{"formula": "hexagonal La6In2Sb", "sg": "P-62m", "case": "(10-10) surface plane, 22.6 Å film", "xc": "HSE06", "remark": "doubtful: it includes the strain energy of another functional's geometry", "surface formation energy [J m-2]": 0.91}
{"formula": "monoclinic LiSbS", "sg": "P21/m", "case": "(0 1 0) surface plane, 19.6 Å film", "xc": "r²SCAN+D4+SOC", "remark": "doubtful: it includes the strain energy of another functional's geometry", "surface formation energy [J m-2]": 0.52}
{"formula": "Ga2Al2P3Sb", "sg": "P3m1", "xc": "PET-OMat-S (machine-learned potential)", "single-crystal elastic constant C44 [GPa]": 25.47, "Hill-averaged Poisson ratio": 0.292, "Vickers hardness (empirical model) [GPa]": 4.918}
{"formula": "kagome-staircase Ni3V2O8", "xc": "HSE12", "computed width of the largest electronic gap close to EF [eV]": 4.456, "computed E_LUMO − E_HOMO [eV]": 4.456, "maximum local spin moment [μ_B]": 1.763, "measured": "band gap = 2.35 eV (Kagome staircase, commensurate antiferromagnetic state, single crystal, 1.6 K, optical absorption), ordered moment = 2.28 μB (single crystal, for Ni, 0.1 K, single-crystal neutron diffraction)"}
{"formula": "UNI", "case": "neutral missing I atom (v_I) in a sheet, 24-atom cell", "xc": "PBEsol", "density of states within about 0.4 eV of the Fermi energy [states/eV per atom]": 1.515, "degree of spin polarisation around EF [%]": 93.77, "total spin moment per cell [μ_B]": 17, "maximum local spin moment [μ_B]": 1.567}
{"formula": "ilmenite CdSnO3", "sg": "R-3", "case": "Cr substituting for Sn, 1 in 8", "xc": "optB88-vdW+U", "total spin moment per cell [μ_B]": 2.001, "maximum local spin moment [μ_B]": 2.341}
{"formula": "hexagonal Hf4ZnAlN2", "sg": "P-6m2", "xc": "r2SCAN", "unit-cell edge length a [Å]": 3.203, "unit cell dimension c [Å]": 14.01, "crystal density [g cm⁻³]": 11.13, "average nearest-neighbour interatomic distance [Å]": 2.401, "shortest interatomic contact [Å]": 2.222}
{"formula": "cubic NbCoCuIn", "sg": "F-43m", "xc": "r2SCAN", "unit-cell edge length a [Å]": 6.165, "crystal density [g cm⁻³]": 9.360, "average nearest-neighbour interatomic distance [Å]": 2.670, "shortest interatomic contact [Å]": 2.670}
{"formula": "tetragonal SrNi4In2", "sg": "I4/mcm", "xc": "mBEEF", "remark": "doubtful: it includes the strain energy of another functional's geometry", "E_f [eV atom⁻¹]": -0.21}
{"formula": "tetragonal RbKCaH4", "sg": "I4mm", "case": "neutral missing Ca atom (v_Ca), 35-atom cell", "xc": "AM05", "total spin moment per cell [μ_B]": 2, "maximum local spin moment [μ_B]": 0.680}
{"formula": "monoclinic V8AlGe2", "sg": "C2/m", "case": "(0 0 1) surface plane, 5.6 Å film", "xc": "r²SCAN+D3(BJ)-ATM", "remark": "doubtful: a missing or small moment may come from starting with too little spin, or none", "workfunction [eV]": 3.65}
{"formula": "tetragonal Pd5CuSe8", "sg": "I-4m2", "xc": "r2SCAN", "unit-cell edge length a [Å]": 7.428, "unit cell dimension c [Å]": 10.50}
{"formula": "monoclinic CdGa2GeO6", "sg": "C2/c", "case": "(0 0 1) surface plane, 10.5 Å film", "xc": "vdW-DF2", "CBM depth below vacuum [eV]": 5.95}
{"formula": "tetragonal ScPt2Si2", "sg": "P4/nmm", "case": "Sc-site Ta (Ta_Sc), 1 in 8", "xc": "PBEsol", "density of states within about 0.4 eV of the Fermi energy [states/eV per atom]": 0.370}
{"formula": "HfZr2TiO8", "sg": "C2/m", "case": "neutral O vacancy (next to 1 Hf, 1 Ti and 1 Zr), 36-atom cell, from the pure elements", "xc": "HSE06", "defect formation energy [eV]": 6.45}
{"formula": "ZrNb2N3", "sg": "P-6m2", "case": "neutral N vacancy (site 2 of 3), 48-atom cell", "xc": "v2-sregTM", "density of states within about 0.4 eV of the Fermi energy [states/eV per atom]": 0.370}
{"formula": "V8Mo", "sg": "I4/mmm", "xc": "HISS", "computed bandgap energy [eV]": 0.00}
{"formula": "chalcopyrite CuInSe2", "xc": "M06-SX", "computed width of the largest electronic gap close to EF [eV]": 0.978, "computed E_LUMO − E_HOMO [eV]": 0.978, "measured": "band gap = 1.02 eV (chalcopyrite)"}
{"formula": "tetragonal Hf2RhAu3", "sg": "P4mm", "xc": "r2SCAN", "density of states within about 0.2 eV of the Fermi energy [states/eV per atom]": 0.423}
{"formula": "tetragonal Y2PtNiC", "sg": "P4/mmm", "case": "neutral missing Ni atom (v_Ni), 30-atom cell", "xc": "HSE06", "density of states within about 0.4 eV of the Fermi energy [states/eV per atom]": 0.401}
{"formula": "tetragonal Y2RhAl4Ge2", "sg": "I4/mmm", "xc": "HSE06", "computed bandgap energy [eV]": 0.00}
{"formula": "tetragonal Zr4CoP", "sg": "P4/mcc", "case": "Co-site Rh (Rh_Co), 1 in 4", "xc": "MN15-L", "density of states within about 0.4 eV of the Fermi energy [states/eV per atom]": 0.940}
{"formula": "orthorhombic CsAu2P", "sg": "Cmcm", "xc": "N12", "hole effective mass (harmonic mean over directions) [m0]": 0.610}
{"formula": "orthorhombic ZnCrAlS4", "sg": "Imma", "case": "neutral missing S atom (v_S) (next to 1 Al, 2 Cr and 1 Zn), 28-atom cell", "xc": "vdW-DF-cx", "total spin moment per cell [μ_B]": 12, "maximum local spin moment [μ_B]": 3.105}